First-principles data

When Co3Ta2Zn2 in R-3m is calculated with r2SCAN, the maximum sphere-projected spin moment is 1.38 μB.
When Ca4PdGa in C2/c is calculated with r2SCAN, the number of 4d electrons per palladium atom in filled states is 9.7, the mean energy of the filled palladium 4d states measured from the Fermi level is -3.10 eV, the number of 4s electrons per gallium atom in filled states is 1.7, the mean energy of the filled gallium 4s states measured from the Fermi level is -5.80 eV, the number of 4p electrons per gallium atom in filled states is 3.7 and the mean energy of the filled gallium 4p states measured from the Fermi level is -1.08 eV.
We ran r2SCAN+rVV10 on C10H7ClN2O2 in P21 and found that its mean atomic volume is 10 Å³/atom. Experiment gives it a volume of 10.80 Å³/atom (296 K, diffraction).
We ran r2SCAN+SOC on AgF6LiSi in P-31c and found that its valence-band spin splitting Δv is 0.00 meV, its valence-band spin-splitting coefficient α is 0.00 eV Å, its conduction-band spin splitting is 0.00 meV and its SOC-induced spin-splitting parameter α (conduction band) is 0.00 eV Å.
We ran r2SCAN on CoRh2Ta in P4/mmm and found that its closest Co–Rh contact distance is 2.68 Å and its closest Ta–Rh contact distance is 2.68 Å.
We ran r2SCAN on Ga3Hf3Ru in Cmcm and found that its mean atomic volume is 18 Å³/atom.
When NbTa10 in C2/m is calculated with r2SCAN, the position of the reflectivity dip is 550 nm and the reflectance at the dip minimum is 35 %.
When Cs2Cu3F10Ni in P-1 is calculated with r2SCAN+U, the local magnetic moment on Ni is -1.73 μB.
We ran r2SCAN on FePS in Pmn21 and found that its C11 is 217 GPa, its C12 is 33.9 GPa, its C13 is 114 GPa, its C22 is 419 GPa, its C23 is 60.7 GPa and its C33 is 345 GPa.
We ran r2SCAN on La3Tl5 in Cmcm and found that its incompressibility is 53 GPa.
We ran r2SCAN on FeGa2Mn in Pmmm and found that its C11 is 248 GPa, its C12 is 79.3 GPa, its C13 is 40.2 GPa, its C22 is 186 GPa, its C23 is 81.8 GPa and its C33 is 251 GPa.
We ran r2SCAN+rVV10 on Cl5CuSrTl2 in Cmc21 and found that its unsigned quadrupole coupling constant (QCC) of Cu is 12.6 MHz and its highest NQR transition frequency for Cu is 6.62 MHz.
When Ta3Pt5 in P4/mmm is calculated with r2SCAN, the Re(ε) at 633 nm is 17 and the Im(ε) at 633 nm is 14.
We ran r2SCAN on Mg4Ag3Au in R-3m and found that its formation enthalpy is -0.3 eV per atom.
When AgCl6NaNp in P-31c is calculated with HSE06, the calculated min. direct gap is 3.12 eV.
We ran r2SCAN on C3Ga2Ta5 in R-3m and found that its closest Ta–C contact distance is 2.17 Å and its closest Ta–Ga contact distance is 2.81 Å.
We ran r2SCAN on LiRh2Ga in Fm-3m and found that its N(EF) is 0.52 per eV per atom.
We ran r2SCAN+rVV10 shifted to the HSE06 gap on Tl4YNp3S8 in R-3m and found that its ordinary-ray index of refraction at a wavelength of 589 nm is 3.71 and its refractive index along the c axis at 589 nm is 2.87.
When Cu4RbSe3 in P4/mmm is calculated with r2SCAN, the N(EF) is 0.39 per eV per atom.
When AuO2Rb in Cmcm is calculated with HSE06, the calculated min. direct gap is 3.75 eV, the calculated band-gap energy (incl. SOC) is 3.33 eV and the calculated direct band gap with SOC is 3.79 eV.
When La3Mg2Sc in P4/mmm is calculated with r2SCAN, the relative change in magnetic moment per unit volumetric strain, (dM/M)/(dV/V) is 6.18 and the hydrostatic bulk modulus is 34.2 GPa.
We ran r2SCAN on CaGa9Rh2 in P6/mmm and found that its ωp is 3.47 eV, its square root of the mean-square Fermi velocity is 5.93 ×10⁵ m/s, its ρ0 × λ is 28.0 ×10⁻¹⁶ Ω m², its minimum plasma energy ħω_p is 3.30 eV, its maximum plasma frequency is 3.80 eV and its figure of merit ρλ along the optimal transport axis is 23.7 ×10⁻¹⁶ Ω m².
When Ca3LaBi3 in P213 is calculated with r2SCAN+rVV10, the modulus of elasticity in shear is 25.3 GPa, the modulus of elasticity is 63.4 GPa, the Poisson ratio (ν) is 0.25, the ρ_calc is 6.47 g/cm3, the hydrostatic bulk modulus is 42.4 GPa and the A^U is 0.21.
When Cl6GaNaPa in P-31c is calculated with r2SCAN+rVV10, the size of the spin moment per protactinium atom with spin-orbit interaction included is 0.86 μB and the net spin moment with SOC is 0.93 μB per formula unit.